Simulation summary

According to r²SCAN+D3, Ba3Er2P4S16 (space group Pbcn) has an a-axis length of 19.066 Å, a unit cell dimension b of 10.220 Å and a unit-cell parameter c of 12.553 Å. In experiments on it, a = 19.078, b = 10.241, c = 12.568 Å (293 K, diffraction, on the paper's own axes).
According to B3LYP, K4Si23 (space group Pm-3n) has an a-axis length of 10.389 Å. Experiment gives K4Si23 (Pm-3n) a = 10.3 Å (single crystal).
At the PBE+D3 level, gadolinium gallium garnet (Gd3Ga5O12) shows an a-axis length of 12.427 Å. As measured, it has a = 12.376 Å (garnet, high-purity stoichiometric).
According to HSE06, zinc-blende GaSb has an a-axis length of 6.149 Å. Experimentally, it has a = 6.12 Å (zincblende, 293 K).